Computed values

Task: estimate the HSE06 with spin-orbit coupling result for sulvanite copper niobium sulfide (on the r2SCAN structure).
Answer: theoretical E<sub>gap</sub> 2.60 eV

Q: What does r²SCANh give for tongbaite (chrome carbide) (remark: in its own antiferromagnetic order)?
A: The total magnetic moment per atom is 0.00 μB per atom.

Q: What does r²SCAN give for xenotime YPO4 (I41/amd)?
A: The energy required to separate the solid into free neutral atoms is 6.43 eV/atom.

Task: estimate the r²SCAN+rVV10 result for YAG (yttrium aluminum garnet) (remark: without LO-TO splitting).
Answer: highest optical phonon frequency at Γ 872 cm-1
When it is measured, the highest zone-centre phonon is 857 cm⁻¹ (garnet, powder, 300 K, Raman spectroscopy).

Q: What does r²SCAN0 give for CoFe<sub>2</sub>Ga (F-43m)?
A: The local spin moment on Fe is 3.37 μB and the local spin moment on Co is 1.98 μB.

Q: What does vdW-DF-cx give for rutile chromium dioxide (P4<sub>2</sub>/mnm)?
A: The total magnetic moment per atom is 0.67 μB per atom.
In the lab, it shows a saturation moment per atom of 0.69 μB (rutile).

Q: What does GGA-PBE give for Co2Al5 (P63/mmc)?
A: The total magnetic moment per atom is 0.00 μB per atom.

Task: estimate the HSE06+D3 result for BLi<sub>2</sub>Pt<sub>3</sub> (P4<sub>3</sub>32).
Answer: length of lattice vector a 6.673 Å
Measurements on it find a = 6.755 Å (diffraction).

Task: estimate the BEEF-vdW result for O<sub>5</sub>S<sub>2</sub>Sm<sub>2</sub>Ti<sub>2</sub> (I4/mmm).
Answer: mean atomic volume 15.7 Å3/atom
As measured, it has a volume of 15.22 Å³/atom (diffraction).

Task: estimate the GGA-PBEsol result for GeIn<sub>2</sub>Na<sub>2</sub>Se<sub>6</sub> (Cc).
Answer: length of lattice vector a 12.606 Å, unit-cell parameter b 8.233 Å, unit-cell edge length c 12.799 Å and β 108.79 deg

Q: What does rVV10 give for antifluorite beryllium carbide?
A: The theoretical direct gap E<sub>g</sub>^dir is 4.11 eV.

Task: estimate the GGA-PBE result for MnP-type cobalt monophosphide.
Answer: length of lattice vector a 5.066 Å, unit-cell parameter b 3.268 Å and unit-cell edge length c 5.542 Å
When it is measured, a = 5.076, b = 3.281, c = 5.599 Å (diffraction, on the paper's own axes).

Task: estimate the HSE06 result for CsCl-type cesium bromide (Pm-3m).
Answer: static dielectric constant κ 8.6
Experiment gives it a static permittivity of 6.51 (298 K, at 1 MHz).

Q: What does mBJ give for cubic ruthenium diselenide (on the r2SCAN structure)?
A: The theoretical direct gap E<sub>g</sub>^dir is 1.01 eV.

Q: What does HSE06 with spin-orbit coupling give for chalcopyrite AIS (on the r2SCAN structure)?
A: The theoretical E<sub>gap</sub> is 1.46 eV.
Measurements on it find a band gap of 1.9 eV (chalcopyrite, 298 K, low-temperature form).

Q: What does optB86b-vdW give for ε-iron monosilicide (P2<sub>1</sub>3)?
A: The local spin moment on Fe is 0.00 μB.

Task: estimate the r²SCANh result for spinel tin(IV) nitride (Fd-3m) (on the r2SCAN structure).
Answer: theoretical E<sub>gap</sub> 1.57 eV
When Sn3N4 (Fd-3m) is measured, the band gap is 1.55 eV (γ, spinel).

Q: What does r²SCAN+rVV10 give for NiPS<sub>3</sub> (nickel thiophosphate) (C2/m)?
A: The length of lattice vector a is 5.806 Å, the unit-cell parameter b is 10.053 Å, the unit-cell edge length c is 6.628 Å and the β is 106.88 deg.
In the lab, it shows a = 5.816, b = 10.074, c = 6.621 Å (monoclinic layered, single crystal, 293 K, single-crystal XRD, on the paper's own axes).

Task: estimate the rev-vdW-DF2 result for cubic perovskite BZO.
Answer: enthalpy of formation -3.51 eV/atom
Experimentally, BaZrO3 (Pm-3m) has a formation enthalpy of -1780 kJ/mol (cubic perovskite, powder, 298.15 K, emf third-law analysis combined with binary oxide data).

Task: estimate the r²SCAN result for orthorhombic potassium cyanide (Pmmn).
Answer: mean atomic volume 22.6 Å3/atom

Task: estimate the HSE06 result for rock-salt SrTe (Fm-3m) (on the r2SCAN+rVV10 structure).
Answer: theoretical direct gap E<sub>g</sub>^dir 3.26 eV
Experimentally, it has a smallest direct gap of 3.6 eV (optical spectroscopy).

Task: estimate the LAK result for B2 AgMg.
Answer: orientation-averaged shear modulus G 27.2 GPa, polycrystalline Young's modulus E 70.5 GPa, ν<sub>iso</sub> 0.296, stiffness matrix element C11 74.1 GPa, stiffness matrix element C12 49.4 GPa and stiffness matrix element C13 49.4 GPa
Experimentally, it has a C11 of 87.2 GPa (beta', single crystal, 77 K) and a C12 of 56.35 GPa (single crystal, 300 K, ultrasonic pulse-echo).

Task: estimate the GGA-PBE result for Hf<sub>5</sub>Sn<sub>3</sub> (P6<sub>3</sub>/mcm).
Answer: enthalpy of formation -0.37 eV/atom

Q: What does RPBE give for szomolnokite (FeSO<sub>4</sub>·H<sub>2</sub>O) (C2/c)?
A: The enthalpy of formation is -1.04 eV/atom.
Experimentally, FeSO4·H2O (C2/c) has a formation enthalpy of -297.3 kcal/mol for FeSO4(H2O) (szomolnokite).